When Co1 Si1 V1 in Pnma, #62 is calculated with r2SCAN, the density is 6.41 g/cm³, the energy above competing phases is -32 meV/atom and the cohesive energy is 5.24 eV/atom.

We ran PBEsol on orthorhombic SrZrO₃ in Pnma, #62 (temperature: 300) and found that its lattice thermal conductivity in its best direction at 300 K by the Boltzmann equation in PBEsol is 3.64 W/(m K), its mean lattice thermal conductivity with one isotope of each element at 300 K by the Boltzmann equation in PBEsol is 3.51 W/(m K), its share of the heat-carrying phonons' scattering that is by four-phonon collisions at 300 K by the Boltzmann equation in PBEsol is 11.1 %, its free path beyond which half of the heat is carried at 300 K by the Boltzmann equation in PBEsol is 20.3 nm, its lattice thermal conductivity along a at 300 K by the Boltzmann equation in PBEsol is 3.42 W/(m K) and its lattice thermal conductivity along b at 300 K by the Boltzmann equation in PBEsol is 3.64 W/(m K). As measured, it has a thermal conductivity of 0.0226 W/(cm K), or 2.26 W/(m K) (ceramic, 298.2 K, 88% dense).

We ran r2SCAN on C3 Cr2 Nb2 in R-3m, #166 and found that its volume is 11 Å³ per atom.

We ran r2SCANh on Co1 Cu2 O5 Si1 in C2/m, #12 and found that its calculated band gap is 2.5 eV.

We ran r2SCAN on B1 Be2 Co3 in Cmmm, #65 and found that its formation energy is -0.2 eV per atom.

When orthorhombic SrGe₂ is calculated with r2SCAN, the lattice thermal conductivity in its best direction at 300 K by the Boltzmann equation in r2SCAN is 1.24 W/(m K).

When Eu1 Ir2 P2 in P3₂21, #154 is calculated with r2SCAN, the calculated band gap is 0.3 eV.

When Ni1 O4 Te1 in P2₁/c, #14 is calculated with r2SCAN+DMFT at 600 K with no U on the anions, paramagnetic, at long wavelengths, the long-wave refractive index by DMFT is 2.21.

When Mg3Rh4Sb in R-3m is calculated with r2SCAN, the formation energy is -0.6 eV per atom.

We ran DD-RSH-CAM with spin-orbit coupling on Hf1 Mg1 N2 in R-3m, #166 and found that its calculated excess of the least direct gap over the band gap by DD-RSH-CAM is 1.20 eV.

When a Rb1 Sn1 Te3(011) slab in P-1, #2 is calculated with r2SCAN+rVV10 (remark: perhaps lowered by a distortion), the surface energy is 0.3 J/m².

We ran rev-vdW-DF2 on Al2 Mg2 Se3 Te2 in P-3m1, #164 and found that its volume is 26 Å³ per atom.

When Ca5 O6 Sr1 in C2/m, #12 is calculated with r2SCAN, the shear modulus is 76 GPa and the Young's modulus is 186 GPa.

When Hf1 N1 in P6₃/mmc, #194 is calculated with r2SCAN, the least plasma energy over polarisations is 2.10 eV, the ratio of the second-greatest to the greatest of the three principal plasma energies is 0.64, the share of sunlight that a flat surface absorbs is 41 %, the transmittance of daylight through a film 10 nm thick is 23 %, the plasmonic quality −ε1/ε2 at 532 nm is 0.54 and the reflectance at 532 nm is 65 %.

When Ba1 O9 Si3 Ti1 in P-6c2, #188 is calculated with r2SCAN, quasi-harmonic to first order, the mean linear thermal expansion at 300 K by r2SCAN is 3.5 10⁻⁶/K, the mean linear thermal expansion from 300 to 1000 K by r2SCAN is 4.7 10⁻⁶/K, the mean Grüneisen parameter at 300 K by r2SCAN is 0.61 and the thermal pressure coefficient at 300 K by r2SCAN is 1.22 MPa/K.

We ran r2SCAN on Hg1 O1 in I4/mmm, #139 and found that its volume is 14 Å³ per atom. Experimentally, Hg1 O1 (Imm2) has a volume of 16.13 Å³/atom (diffraction).